Calculations on CaInAs (calcium indium arsenide) (space group No. 194) with DFT-PBEsol (remark: without LO-TO splitting) yield a highest optical phonon frequency at Γ of 220 cm^-1.
With DFT (LDA), we obtain for wurtzite CdSe (space group P63mc) (remark: without LO-TO splitting) a highest optical phonon frequency at Γ of 192 cm^-1.
Calculations on HfZr3O8 (space group Pmm2) (+3% biaxial strain in the (010) plane) with DFT-PBE (remark: without LO-TO splitting) yield a highest optical phonon frequency at Γ of 686 cm^-1.
With PET-OMat-S (machine-learned potential), we obtain for RuNi3Si2 (space group P-3m1) (remark: without LO-TO splitting) a highest optical phonon frequency at Γ of 381 cm^-1.
Calculations on rutile TiO2 (space group P42/mnm) (+1% biaxial strain in the (001) plane, other dimensions held) with revPBE (remark: without LO-TO splitting) yield a highest optical phonon frequency at Γ of 733 cm^-1. In the lab, unstrained TiO2 (rutile, P42/mnm) shows a highest zone-centre phonon of 826 cm⁻¹ (Raman).
With MACE-MPA-0 (machine-learned potential), we obtain for SrBa3O2Cl4 (space group No. 8) (remark: without LO-TO splitting) a highest optical phonon frequency at Γ of 420 cm^-1.
Calculations on cubic ZrCaO3 (space group No. 221) with rigid-ion Morse (force field) (remark: without LO-TO splitting) yield a highest optical phonon frequency at Γ of 926 cm^-1.
Calculations on AlB4N4As (space group No. 8) with GFN1-xTB (tight binding) (remark: without LO-TO splitting) yield a highest optical phonon frequency at Γ of 1342 cm^-1.
With SevenNet-0 (machine-learned potential), we obtain for L12 ZrRh3 (space group Pm-3m) (remark: without LO-TO splitting) a highest optical phonon frequency at Γ of 143 cm^-1.
With MACE-MPA-0 (machine-learned potential), we obtain for AlGaAsSb (space group No. 160) (under biaxial strain of +1.6% in the (0001) plane, other dimensions fixed) (remark: without LO-TO splitting) a highest optical phonon frequency at Γ of 286 cm^-1.
With DFT (r2SCAN), we obtain for beta′-AgCd (remark: without LO-TO splitting) a highest optical phonon frequency at Γ of 131 cm^-1.
With DFT (r2SCAN), we obtain for trigonal BaSi2 ((0001)-plane biaxial strain: -3%) (remark: without LO-TO splitting) a highest optical phonon frequency at Γ of 452 cm^-1. As measured, BaSi2 (orthorhombic, Pnma) has a highest zone-centre phonon of 486 cm⁻¹ (film, Raman microscopy).
With DFT-PBEsol, we obtain for In2PAs (space group P-4m2) (+1.5% biaxial strain in the (001) plane) (remark: without LO-TO splitting) a highest optical phonon frequency at Γ of 293 cm^-1.
With DFT (LDA), we obtain for zinc-blende BP ((001)-plane biaxial strain: -3%) (remark: without LO-TO splitting) a highest optical phonon frequency at Γ of 866 cm^-1. In the lab, unstrained BP (zinc blende, F-43m) shows a highest zone-centre phonon of 794 cm⁻¹ (300 K, Raman scattering).
With DFT (LDA), we obtain for B2NAs (space group P-6m2) (on the lattice of B2NP) (remark: without LO-TO splitting) a highest optical phonon frequency at Γ of 1376 cm^-1.
With MACE-MPA-0 (machine-learned potential), we obtain for K2BiNbO6 (space group Pmm2) (remark: without LO-TO splitting) a highest optical phonon frequency at Γ of 666 cm^-1.
Calculations on CaTiO3 (calcium titanium oxide) (space group No. 99) (with the lattice vectors of PbTiO3) with DFT (LDA) (remark: without LO-TO splitting) yield a highest optical phonon frequency at Γ of 646 cm^-1.
Calculations on Ta2TiCrO8 (tantalum titanium chromium oxide) (space group No. 44) with PET-OMat-S (machine-learned potential) (remark: without LO-TO splitting) yield a highest optical phonon frequency at Γ of 774 cm^-1.
With PET-MAD-S 1.6 (machine-learned potential), we obtain for ordered Si0.5Sn0.5 (space group No. 51) ((001)-plane biaxial strain: -1.5%) (remark: without LO-TO splitting) a highest optical phonon frequency at Γ of 445 cm^-1.
Calculations on ordered Mg0.25Zn0.75Se (space group No. 156) with r2SCAN+D3(BJ)-ATM (remark: without LO-TO splitting) yield a highest optical phonon frequency at Γ of 326 cm^-1.
With DFT-PBEsol, we obtain for Th2BiN2 (thorium bismuth nitride) (space group No. 139) (external pressure of 2 GPa) (remark: without LO-TO splitting) a highest optical phonon frequency at Γ of 557 cm^-1.
Calculations on IrPtGeSi (space group No. 6) with PET-OMat-S (machine-learned potential) (remark: without LO-TO splitting) yield a highest optical phonon frequency at Γ of 388 cm^-1.
With r2SCAN+rVV10, we obtain for Pb2SSe (space group P4/nmm) (remark: without LO-TO splitting) a highest optical phonon frequency at Γ of 185 cm^-1.
Calculations on a sheet of PbSe (+2.4% biaxial strain in its plane) with DFT-PBEsol (remark: without LO-TO splitting) yield a highest optical phonon frequency at Γ of 179 cm^-1.
Calculations on Pb2ZrTiO6 (space group P21/c) with SevenNet-0+D3(BJ) (machine-learned potential) (remark: without LO-TO splitting) yield a highest optical phonon frequency at Γ of 777 cm^-1.
With PBE+D3(BJ), we obtain for GaBNP (space group P-6m2) (+1% biaxial strain in the (0001) plane) (remark: without LO-TO splitting) a highest optical phonon frequency at Γ of 929 cm^-1.
With MACE-MPA-0 (machine-learned potential), we obtain for GeScInSe4 (space group No. 119) (remark: without LO-TO splitting) a highest optical phonon frequency at Γ of 233 cm^-1.
Calculations on Pb2RbPBr2 (space group No. 187) ((0001)-plane biaxial strain: -2%) with DFT (r2SCAN) (remark: without LO-TO splitting) yield a highest optical phonon frequency at Γ of 231 cm^-1.
With PET-OMAD-S (machine-learned potential), we obtain for ordered Mg0.5Zn0.5O (space group No. 160) ((10-10)-plane biaxial strain: -1.5%) (remark: without LO-TO splitting) a highest optical phonon frequency at Γ of 547 cm^-1.
Calculations on spinel Ga2CdO4 (space group No. 227) ((001)-plane biaxial strain: +1%) with DFT (r2SCAN) (remark: without LO-TO splitting) yield a highest optical phonon frequency at Γ of 715 cm^-1.
Calculations on Ca2ZrTiO4S2 (space group I4mm) (on the lattice of Pb2ZrTiO4S2) with DFT (LDA) (remark: without LO-TO splitting) yield a highest optical phonon frequency at Γ of 716 cm^-1.
With MACE-MPA-0 (machine-learned potential), we obtain for α-FeSi2 (remark: without LO-TO splitting) a highest optical phonon frequency at Γ of 459 cm^-1.